orthorhombic B₃P₂As [No. 44] by r²SCAN -> harmonic mean of the directional hole effective masses 0.261 m_e
tetragonal SrAg₂Si₂ [No. 139], under biaxial strain of +1% in the (001) plane by RPBE -> density of states within about 0.2 eV of the Fermi energy 0.305 states/eV per atom
cubic BaCuGaH₆ [No. 216], lattice fixed to that of BaCuAlH₆ by revTPSS -> density of states within about 0.2 eV of the Fermi energy 0.115 states/eV per atom
CaNi12B6 [R-3m] by GGA-PBE -> a-axis lattice constant 9.505 angstrom, c-axis lattice parameter 7.379 angstrom; vs observed: a = 9.528, c = 7.407 Å (diffraction)
monoclinic V₂O₅ [No. 12], lattice fixed to that of Nb₂O₅ by GGA-PBEsol (remark: doubtful) -> electron band mass 1.64 m_e
rhombohedral Al₄NPAs₂ [No. 160] by r²SCAN -> mean atomic volume 19 Å³ per atom
cubic perovskite PbZrO₃ by GGA-PBEsol -> bulk modulus 170 GPa; vs observed: PbZrO3 (orthorhombic (I), Pbam): bulk modulus 154 GPa (Birch-Murnaghan fit with K' fixed at 4, high-pressure X-ray diffraction)
Cs2SnCdI6 [P4/m], +0.75% biaxial strain in the (100) plane by HSE06@PBE -> computed bandgap energy 1.2 eV